Simulation summary

Within PET-OMat-S (machine-learned potential), trigonal MgPb2SSe2 (space group P3m1, No. 156) is found to have an atomic volume of 25.8 Å^3/atom.
Within PBEsol, triclinic Na2InYIBr5 (space group P1, No. 1) is found to have a wavenumber of the lowest-lying optical phonon at the Brillouin zone centre (negative if imaginary) of 34.49 cm-1, an average ε∞ of 3.881 and a mean long-wavelength refractive index of 1.970.
Within r2SCAN, tetragonal Cd3SnTe4 (space group I-42m, No. 121) is found to have a heat of formation of -0.39 eV atom⁻¹.
cubic NaCaCdSb (space group F-43m, No. 216) (fixed NaCaCdBi cell) was studied in HSEsol, where its theoretical direct gap Eg,dir equals 0.263 eV.
monoclinic ordered BeHg2Te0.5Se2.5 (space group Cm, No. 8) ((001) biaxial strain, ε = -4.5%) was studied in PBEsol, where its wavenumber of the lowest-lying optical phonon at the Brillouin zone centre (negative if imaginary) equals 24.12 cm-1.
tetragonal HfVAl2 (space group I4/mmm, No. 139) was studied in HSE06, where its D(E) averaged from about 0.2 eV below to about 0.2 eV above EF equals 0.410 states/eV per atom and its average electron speed at the Fermi level equals 5.115 10⁵ m/s.
tetragonal Ni8Ga (space group I4/mmm, No. 139) was studied in PBEsol, where its elastic stiffness constant C13 equals 181.5 GPa, its elastic stiffness constant C33 equals 297.5 GPa, its elastic stiffness constant C44 equals 133.5 GPa, its maximum local spin moment equals 0.427 Bohr magnetons, its Hill-averaged Poisson ratio equals 0.312 and its polycrystalline longitudinal sound velocity equals 6.085 km/s.
When unstrained AgInSe2 (I-42d) is measured, the highest zone-centre phonon is 219 cm⁻¹ (single crystal, polarised far-infrared reflectivity at room temperature). Within LDA, tetragonal silver indium diselenide ((110) biaxial strain, ε = +1.5%) (remark: without LO-TO splitting) is found to have a highest phonon wavenumber at q = 0 (without LO–TO splitting) of 209 cm-1.
Within r2SCAN, tetragonal BaMgAl (space group I4/mmm, No. 139) (ε = +2% along [110], all other strain components zero) is found to have a wavenumber of the lowest-lying optical phonon at the Brillouin zone centre (negative if imaginary) of 67.03 cm-1.
Within PBEsol, YAu5 (space group P6/mmm) (remark: without LO-TO splitting) is found to have a highest phonon wavenumber at q = 0 (without LO–TO splitting) of 221 cm-1.
tetragonal ordered CsBa0.5Sr0.5Cl3 (space group P4/m, No. 83) was studied in PBEsol+D3, where its theoretical band-gap energy equals 5.16 eV.
BaCa3S4 (space group Cmmm) (+4.5% shear strain between [001] and [100]) was studied in PBEsol, where its strain energy Es equals 8.099 meV per atom and its σ_shear equals 2.342 GPa.
Within rev-vdW-DF2, tetragonal Ti3Pt3Ge2Si (space group I-4m2, No. 119) (remark: doubtful: it includes the strain energy of another functional's geometry) is found to have a heat of formation of -0.88 eV atom⁻¹.
Within PET-OMAD-S+D3(BJ) (machine-learned potential), W2SeSTe2 (space group P1) is found to have a shear modulus (VRH average) of 40.27 GPa, an E_Hill of 100.8 GPa, a maximum zone-centre phonon frequency ω_max of the modelled cell of 376.9 cm-1, a WSeTe–WSTe mixing energy (Pm endmembers as reference) of 3.708 meV per atom and a Hill-averaged Poisson ratio of 0.252.
trigonal Fe3Al2Sn (space group P-3m1, No. 164) was studied in PBEsol, where its compression modulus equals 188 GPa.
Within PBEsol, Ba3OS2 (space group P-3m1) (+1.6% uniaxial strain along [1-100]) (remark: without LO-TO splitting) is found to have a highest phonon wavenumber at q = 0 (without LO–TO splitting) of 292 cm-1.